Calculated properties

Formula	Case	Method	Volume per atom [Å3/atom]	experiment
L21 NbRu2Al	(001) biaxial strain, ε = +1.5%	r²SCAN+D3(BJ)	15	unstrained NbRu2Al (Fm-3m): volume 14.43 Å³/atom (diffraction)